DFT results

xenotime yttrium phosphate by GGA-PBE → volume 12.2 Å³/atom; vs experiment: volume = 11.87 Å³/atom (diffraction)
Hf2ZrC2N (P-3m1), with the lattice vectors of Hf2TaC2N by GGA-PBEsol → density of states within about 0.2 eV of the Fermi level 0.163 states/eV per atom, Drude plasma energy (mean over directions) 5.500 eV, Drude plasma energy (in the basal plane) 5.942 eV, Drude plasma energy (along c) 4.490 eV, resistivity times mean free path, ρλ (mean over directions) 14.87 10⁻¹⁶ Ω m², resistivity times mean free path, ρλ (in the basal plane) 12.77 10⁻¹⁶ Ω m²